DFT results

Compound; Space group; System; observed; Theory; Remark; Result
H₃S₂; P1, No. 1; pressurized to 1.5 GPa; -; HSE06+D3; -; frequency of the lowest Γ-point optical mode (negative values denote imaginary frequencies) 53.44 cm-1
Li₃PSSe₃; Cm, No. 8; -; -; DFT (r2SCAN); -; average volume per atom 22.1 Å³ per atom
KAuSe2; P4/mbm; -; highest zone-centre phonon 231 cm⁻¹ (far-infrared absorption); PET-OMat-S (machine-learned potential); without LO-TO splitting; highest optical phonon frequency at Γ 221 cm-1
InAl2NAs2; P3m1; -1.5% biaxial strain in the (0001) plane, other dimensions held; -; PBEsol+D3; -; theoretical Eg 0.00 eV
HfP₂Sc₂; Immm, No. 71; -; -; MACE-MPA-0 (machine-learned potential); without LO-TO splitting; highest optical phonon frequency at Γ 364 cm-1
CdS₄Zn₃; R3m, No. 160; pressurized to 3 GPa; -; DFT (PBEsol); -; average volume per atom 19.7 Å³ per atom
Br₂ClSi; C2/m, No. 12; -; -; rVV10; without LO-TO splitting; highest optical phonon frequency at Γ 557 cm-1
In₃Zr; I4/mmm, No. 139; (001) plane strained biaxially by +2.4%; unstrained In3Zr (D022, I4/mmm): a = 4.238, c = 9.786 Å; DFT (r2SCAN); -; "lattice parameter along the a axis 4.357 Å; c-axis length 9.738 Å; D_calc 7.826 g/cm³; avg. NN distance rNN 3.081 Å; shortest center-to-vertex distance in the In coordination polyhedron 3.081 Å; distance from In to its farthest first-shell neighbor 3.267 Å"
As₂Rh₂SSe; P2₁, No. 4; -; -; DFT (PBEsol); doubtful; hole effective mass mh* harmonically averaged over directions 0.369 m0
In₃Na₃S₅Se; P31m, No. 157; pressurized to 1 GPa; -; hybrid DFT (HSE06); -; theoretical lowest direct bandgap 2.933 eV
GeSn₃Zr₄; P4̄3m, No. 215; -; -; hybrid DFT (HSE06); -; average volume per atom 33.6 Å³ per atom
S₄TiV; P2/m, No. 10; -; -; BEEF-vdW; doubtful: it relaxed to a cell whose proportions differ from the given one's by over 8%; average volume per atom 20.0 Å³ per atom